Task: estimate the r2SCAN meta-GGA result for K2SnO2 (P212121) (at 300 K).
Answer: frequency below which heat is carried (50%) 36 cm-1 and frequency below which heat is carried (90%) 150 cm-1

Task: estimate the HSE06 hybrid DFT result for electrons in SmAlGe (I41md).
Answer: highest power factor over relaxation time (300 K) 34 ×10¹⁰ W/(m K² s), highest power factor over relaxation time (600 K) 88 ×10¹⁰ W/(m K² s) and highest power factor over relaxation time (900 K) 120 ×10¹⁰ W/(m K² s)

Q: What does r2SCAN meta-GGA give for hexagonal yttrium silver gold oxide Y2AgAuO4 (P-6m2) (T = 300 K)?
A: The lattice thermal conductivity within one 100 nm grain (a) is 7.0 W/(m K), the lattice thermal conductivity within one 100 nm grain (b) is 7.0 W/(m K) and the lattice thermal conductivity within one 100 nm grain (c) is 8.6 W/(m K).

Task: estimate the r2SCAN meta-GGA result for hexagonal FLaS (P63/mmc) (T = 300 K).
Answer: frequency below which heat is carried (50%) 83 cm-1 and frequency below which heat is carried (90%) 168 cm-1

Task: estimate the r2SCAN + SOC result for electrons in LiDyGe (P-62m) (remark: The undoped crystal's own electrons and holes change the coefficient by 10 μV/K or more up to 10¹⁹ per cm³ at 300 K, up to 10²⁰ at 600 K and up to 10²⁰ at 900 K, and the second set's often at heavier doping and lower temperature too. Those values hang on the overlap, and on giving electrons and holes the same relaxation time. r2SCAN can close a real gap. In the DFT code and without spin-orbit coupling, HSE06 gives these bands no gap).
Answer: Seebeck coefficient at 900 K (doping 1e+18 per cm³) -28 μV/K, Seebeck coefficient at 900 K (doping 1e+19 per cm³) -30 μV/K, Seebeck coefficient at 900 K (doping 1e+20 per cm³) -50 μV/K and Seebeck coefficient at 900 K (doping 1e+21 per cm³) -40 μV/K

Q: What does r2SCAN meta-GGA give for tetragonal B2C2La (P4/mbm)?
A: The vibrational free energy (50 K) is 106 meV/atom, the vibrational free energy (100 K) is 105 meV/atom, the vibrational free energy (200 K) is 99 meV/atom, the vibrational free energy (298 K) is 88 meV/atom, the vibrational free energy (600 K) is 26 meV/atom and the vibrational free energy (1000 K) is -106 meV/atom.

Q: What does r2SCAN meta-GGA give for tetragonal Fe-Ga compound FeGa3 (P42/mnm) (T = 300 K)?
A: The lattice thermal conductivity is 5.9 W/(m K), the isotopically pure lattice thermal conductivity is 5.9 W/(m K), the lattice thermal conductivity in 100 nm grains is 3.6 W/(m K), the lattice thermal diffusivity is 2.4 mm²/s, the isochoric heat capacity is 2.47 MJ/(m³ K) and the heat capacity weighted anharmonic linewidth percent of frequency is 1.2.
When it is measured, the thermal conductivity is 3.2 W/(m K) (300 K, less the electrons' part, lattice part).

Task: estimate the r2SCAN meta-GGA result for tetragonal calcium fluoride CaF2 (P42/mnm) (remark: without LO-TO splitting).
Answer: top optical phonon 435 cm-1
Measurements on CaF2 (fluorite, Fm-3m) find a highest zone-centre phonon of 320 cm⁻¹ (Raman spectroscopy).